Calculated properties

Formula & Symmetry & System & Theory & Remark & Result & experiment \\
\hline
orthorhombic Ge$_{2}$Si$_{3}$ & Imm2 & - & DFT (LDA) & - & formation enthalpy 0.01 eV/atom & - \\
L12-ordered NiPt$_{3}$ & - & (001) in-plane biaxial strain of -0.5% & SevenNet-l3i5 (machine-learned potential) & - & E(ε) − E(0) 0.565 meV per atom; mean biaxial stress (tension positive) -1.245 GPa & - \\
Pd5Ge2Si3 & C2/m & - & DFT-PBEsol & doubtful: the average over energy may be far from the value at the Fermi level itself, and can even change the other way & electronic density of states near the Fermi level (within about 0.2 eV) 0.331 states/eV per atom & - \\
KNa2AuO2 & I4mm & - & MACE-MPA-0 (machine-learned potential) & - & volume 18.8 A^3/atom & KNa2AuO2 (Pnnm): volume = 18.71 Å³/atom (diffraction) \\
Nb5V2C3N4 & Imm2 & - & DFT-PBEsol & - & longest C–X distance (X = first-shell neighbor) 2.199 Å & - \\
TiN & - & - & DFT-PBE & - & electronic density of states near the Fermi level (within about 0.2 eV) 0.426 states/eV per atom; Fermi-surface average of v$_{F}$ 6.998 10⁵ m/s; unscreened plasma energy averaged over polarisation directions 7.654 eV; ρ × λ (directional average) 6.059 10⁻¹⁶ Ω m² & plasma energy = 7 eV \\
monoclinic As$_{2}$SiTeO$_{8}$ & Pm & - & RPBE & - & hole effective mass m$_{h}$* harmonically averaged over directions 0.752 m_e & - \\
anatase TiO$_{2}$ & - & at a pressure of 9 GPa & GW (G0W0@PBE) & - & calculated smallest direct gap 4.013 eV & TiO2 (anatase, I41/amd) at ambient pressure: smallest direct gap = 3.98 eV (experiment quoted from earlier work) \\
monoclinic Ga$_{2}$InLuO$_{6}$ & Cm & - & DFT-PBE & - & volume 12.9 A^3/atom & - \\
orthorhombic PbBa & Cmcm & - & TPSS & - & electronic density of states near the Fermi level (within about 0.2 eV) 0.443 states/eV per atom & - \\
TaWS2Se2 & P3m1 & - & PBE+D3(BJ) & - & crystallographic density D$_{x}$ 8.398 g/cm³; mean nearest-neighbor separation 2.479 Å; cell length a 3.290 Å; lattice constant c 12.38 Å; average distance from the W site to its 6 nearest neighbors 2.486 Å & - \\
orthorhombic Cs2S2Zn & No. 72 & +4.5% biaxial strain parallel to (001), zero out-of-plane strain & SevenNet-l3i5 (machine-learned potential) & - & E(ε) − E(0) 12.02 meV per atom; mean biaxial stress (tension positive) 1.128 GPa & - \\
hexagonal AlSc$_{5}$N$_{6}$ & P-6m2 & - & r²SCAN+rVV10 & - & volume 12.8 A^3/atom & - \\
tetragonal Cd$_{2}$MgTe$_{3}$ & I-4m2 & - & DFT-PBE & - & calculated smallest direct gap 1.094 eV & - \\
SnPtS4 & - & sheet & DFT-r2SCAN & - & ionization energy 6.40 eV & - \\
orthorhombic TiZnMnO$_{4}$ & Imma & uniaxial strain ε = +1.5% along [001] & DFT (LDA) & - & magnetic moment per atom 0.70 μB per atom & - \\